Calculated properties

| crystal | space group | functional | volume [Å³/atom] | experiment |
|---|---|---|---|---|
| orthorhombic Co3Cu2 | Immm | MACE-MPA-0 (machine-learned potential) | 11 | - |
| trigonal AlBN2 | P3m1 | LDA | 8 | - |
| rhombohedral InGaS3 | R3c | PBEsol | 20 | - |
| 2H-ZnS | - | LDA | 18 | volume = 19.81 Å³/atom (diffraction) |